crystal, space group, case, expt., method, result
Cd2TiSiO6, "Fm-3m, no. 225", -, -, DFT-r2SCAN, "mass per unit volume 6.493 g/cm^3; mean nearest-neighbor separation 1.956 Å; cell parameter a 7.404 Å; ⟨dNN⟩ (Cd site, 12-fold coordination) 2.619 Å"
La2LuAlO6, "P-6m2, no. 187", -, -, DFT-r2SCAN, "mass per unit volume 6.421 g/cm^3; mean nearest-neighbor separation 2.095 Å; cell parameter a 3.781 Å; c-axis length 12.02 Å; ⟨dNN⟩ (Lu site, 5-fold coordination) 2.179 Å"
In2AsSb, "P-4m2, no. 115", -, -, DFT-PBEsol, "mass per unit volume 5.643 g/cm^3; mean nearest-neighbor separation 2.702 Å; cell parameter a 4.461 Å; c-axis length 6.305 Å; ⟨dNN⟩ (In site, 4-fold coordination) 2.733 Å"
M'-YTaO4, P2/c, started as Pc, "a = 5.109, c = 5.296 Å (powder, synchrotron X-ray diffraction, on the paper's own axes); YTaO4 (M' monoclinic, P2/c): density 7.55 g/cm³ (lightly doped phosphor)", DFT-PBEsol, mass per unit volume 7.630 g/cm^3; mean nearest-neighbor separation 1.978 Å; cell parameter a 5.105 Å; unit-cell edge length b 5.422 Å; c-axis length 5.287 Å; lattice angle β of the conventional cell 96.73 deg
Cu2AsF, "P-4m2, no. 115", -, -, DFT-PBEsol, "mass per unit volume 6.270 g/cm^3; mean nearest-neighbor separation 2.191 Å; cell parameter a 2.942 Å; c-axis length 6.764 Å; ⟨dNN⟩ (As site, 4-fold coordination) 2.347 Å"
rock-salt CaSe, Fm-3m, +0.75% uniaxial strain along [110], unstrained CaSe (Fm-3m): density 3.8 g/cm³, DFT-PBE, mass per unit volume 3.715 g/cm^3; mean nearest-neighbor separation 2.979 Å; d_min(Se–first shell) 2.979 Å; longest center-to-vertex distance in the Se coordination polyhedron 2.989 Å; average strain perpendicular to the loading direction -0.182 %
Co2Ni2SnSi7, "Fmm2, no. 42", -, -, DFT-PBE, "mass per unit volume 5.448 g/cm^3; mean nearest-neighbor separation 2.327 Å; cell parameter a 7.795 Å; unit-cell edge length b 7.802 Å; c-axis length 11.04 Å; ⟨dNN⟩ (Sn site, 10-fold coordination) 2.658 Å"
HfTi2SiO8, Pmm2, -, -, DFT-PBEsol, "mass per unit volume 5.244 g/cm^3; mean nearest-neighbor separation 1.877 Å; cell parameter a 3.732 Å; unit-cell edge length b 3.736 Å; c-axis length 9.773 Å; ⟨dNN⟩ (Si site, 6-fold coordination) 1.837 Å"
hawleyite (CdS), -, -, "density 4.82 g/cm³ (cubic), a = 5.832 Å (X-ray diffraction)", DFT-PBEsol, mass per unit volume 4.856 g/cm^3; mean nearest-neighbor separation 2.522 Å; cell parameter a 5.825 Å; min. NN distance for Cd 2.522 Å
In4TeSeS2, "P3m1, no. 156", -, -, PBE+D3(BJ), "mass per unit volume 5.215 g/cm^3; mean nearest-neighbor separation 2.650 Å; cell parameter a 4.037 Å; c-axis length 16.46 Å; ⟨dNN⟩ (In site, 4-fold coordination) 2.687 Å"
ZnAl2SiO6, "P-3m1, no. 164", -, -, PBE+D3(BJ), "mass per unit volume 3.926 g/cm^3; mean nearest-neighbor separation 1.812 Å; cell parameter a 2.912 Å; c-axis length 14.02 Å; ⟨dNN⟩ (Zn site, 6-fold coordination) 2.072 Å"
Al3SbAs2, "P3m1, no. 156", -, -, DFT-PBE, "mass per unit volume 3.796 g/cm^3; mean nearest-neighbor separation 2.515 Å; cell parameter a 4.171 Å; c-axis length 20.47 Å; ⟨dNN⟩ (Sb site, 4-fold coordination) 2.635 Å"